Calculations on HfZr2N3 (space group Immm) with SevenNet-l3i5 (machine-learned potential) yield a bulk modulus B0 of 251 GPa. With CHGNet 0.3.0 (machine-learned potential), we obtain for erbium monoarsenide (ErAs) (space group Fm3̄m) (remark: not the ground state) a volume per atom of 24 Å3/atom. Measurements on ErAs (Fm-3m) find a volume of 23.54 Å³/atom (diffraction). Calculations on a (110)-oriented surface of dimagnesium silicide (Mg₂Si) (space group Fm3̄m) (11.2 Å thin film) with DFT-HSE06 yield a computed band-gap energy of 0.8 eV. In experiments on bulk Mg2Si (antifluorite, Fm-3m), the band gap is 0.77 eV (0 K, indirect). Calculations on a (110)-oriented surface of CsCl-type ruthenium monosilicide (12.3 Å thin film) with DFT-PBE yield a vacuum work function of 4.9 eV. Calculations on a Bi substitutional on Mo (site 3 of 4) in ordered MoS₁.₇₅Se₀.₂₅ (space group Pm) (site fraction 1/8) with MACE-MPA-0+D3(BJ) (machine-learned potential) yield an energy of substitution of 6.0 eV. Calculations on the neutral Hf vacancy in Cu3Au-type Rh₃Hf (in the rhodium-rich limit, using a cell of 32 atoms) with TPSS (remark: doubtful: it includes the strain energy of another functional's geometry) yield a defect formation energy of 3.4 eV. With DFT (LDA), we obtain for a Ga substitutional on Sn in Sn₂CSi (space group P4̄m2) (site fraction 1/16) a N(E) within ~0.4 eV of EF of 0.177 states/eV per atom. With DFT-PBE, we obtain for a (100)-oriented surface of CuBaSbF (space group P4/nmm) (9.0 Å thin film) a N(E) within ~0.2 eV of EF of 0.527 states/eV per atom. Calculations on a (010) surface slab of Al₂Ti (about 12 Å thick, with iridium in place of the outermost aluminum) with DFT-PBEsol yield a vacuum work function of 4.2 eV. With DFT (LDA), we obtain for an ultrathin sheet of ordered W₀.₅Mo₀.₅Se₂ (space group C2/m) (1L) a computed minimum vertical band gap of 1.620 eV. Measurements on bulk W0.5Mo0.5Se2 (alloy, P63/mmc) find a smallest direct gap of 1.56 eV (optical absorption at room temperature). Calculations on a (100)-oriented surface of YBiO₂Te (space group I4mm) (3.9 Å thin film) with DFT (LDA) yield a computed band-gap energy of 1.6 eV. With PW91, we obtain for Zn₃PrSi₂ (space group P6/mmm) (remark: doubtful: the run may have ended in a false, metastable or unconverged electronic or spin state) a magnetization M of 0.4 μ_B/atom. With BLYP, we obtain for an ultrathin sheet of Sb₃GaSeS₃Te₂ (remark: doubtful) a conduction band minimum below the vacuum level of 4.2 eV. With PET-MAD-S 1.6 (machine-learned potential), we obtain for a (001)-oriented surface of maslovite (BiPtTe) (10.2 Å thin film) a surface formation energy of 0.4 J/m². Calculations on a (110)-oriented surface of cubic diamond (carbon) (18.9 Å layer with hydrogen surface passivation) with HSE06@PBE yield a computed band-gap energy of 2.7 eV. In experiments on bulk C (diamond, Fd-3m), the band gap is 5.5 eV (298 K). Calculations on AuPt₃Sr₄As₄ (space group P6₃/mmc) with DFT-PBE yield an E_f of -1.0 eV/atom. With DFT-PBEsol, we obtain for the (110) surface of B2 AuMg (space group Pm-3m) (18.4 Å film) an avg. NN distance rNN of 2.796 Å, a separation of the film's two opposite outermost atomic planes of 16.20 Å and a shortest interatomic distance d_min of 2.734 Å. With PET-OMAD-S (machine-learned potential), we obtain for Cd₃SSe₂ (space group I4̄m2) a volume per atom of 27 Å3/atom. With AM05, we obtain for a Ta substitutional on Zr (site 1 of 2) in ordered Hf₀.₂₅Zr₀.₇₅O₂ (space group Amm2) (site fraction 1/6) a computed max. energy gap near EF of 3.849 eV and a computed electronic gap between occupied and empty levels of 0.000 eV. Calculations on ordered Cs₀.₂₅K₀.₅Rb₀.₂₅I₀.₅Br₀.₅ (space group I4̄m2) with PBEsol+D3(BJ) yield a mixing energy relative to CsRb₃I₂Br₂ and CsK₃I₂Br₂ in the I4/mmm structure of -2.129 meV atom⁻¹. Calculations on a (101̄0)-oriented surface of ordered ScIn₀.₅Ga₀.₅O₃ (space group P3̄m1) (5.8 Å thin film) with DFT-PBE (remark: doubtful: it includes the strain energy of another functional's geometry) yield a surface formation energy of 0.9 J/m². Calculations on a (110) surface slab of gallium(III) arsenide (GaAs) (about 8 Å thick, with phosphorus in place of the outermost arsenic) with DFT (LDA) yield a computed minimum vertical band gap of 1.326 eV. Calculations on PtNa₂H₄ (space group I4/mmm) with DFT-PBE yield a static relative permittivity of 7. With DFT-PBEsol, we obtain for a neutral Ga-on-Al antisite defect (next to 12 Al) in ordered Ga₀.₁₂₅Al₀.₈₇₅ (space group Cmmm) (simulation box of 32 atoms) a mean outward relaxation of the nearest neighbours around the defect of 0.012 Å and a largest displacement magnitude among host-lattice atoms of 0.015 Å. With DFT-PBEsol, we obtain for a (100)-oriented surface of MoTaC₂ (space group Imm2) (8.8 Å thin film) a vacuum work function of 4.1 eV. With HSE03, we obtain for an ultrathin sheet of beta-hafnium nitride iodide (layer count 2) an ionization potential of 5.4 eV. With DFT-PBE, we obtain for the neutral Si vacancy (site 3 of 4) in ordered Hf₀.₅Ti₀.₅Si₂ (space group Amm2) (30-site supercell, all Δμ = 0 relative to the elemental phases) a defect formation energy of 1.4 eV. Calculations on HfMoSi (space group Pnma) with DFT-PBEsol yield a volume per atom of 16 Å3/atom. Calculations on the (110) surface of chalcopyrite AgInS2 (space group I-42d) (8.4 Å film) with HSE06@PBE yield a computed minimum vertical band gap of 2.131 eV. In experiments on bulk AgInS2 (chalcopyrite, I-42d), the band gap is 1.9 eV (298 K, low-temperature form). With DFT-PBE, we obtain for TiNb3C2N2 (space group P3m1) an E_f of -0.7 eV/atom. With HSE06+D3(BJ), we obtain for a (100)-oriented surface of ZrGeTe (space group P4/nmm) (3.8 Å thin film) a computed band-gap energy of 0.0 eV. Measurements on bulk ZrGeTe (tetragonal ZrSiS-type (PbFCl-type), P4/nmm) find a band gap of 0 eV (metallic, no gap). With r2SCAN+rVV10, we obtain for the neutral Sb vacancy (next to 1 Al and 3 Ga) in ordered Ga₀.₂₅Al₀.₇₅As₀.₂₅Sb₀.₇₅ (space group R3m) (32-site supercell, all Δμ = 0 relative to the elemental phases) (remark: doubtful: it includes the strain energy of another functional's geometry) a defect formation energy of 3.3 eV.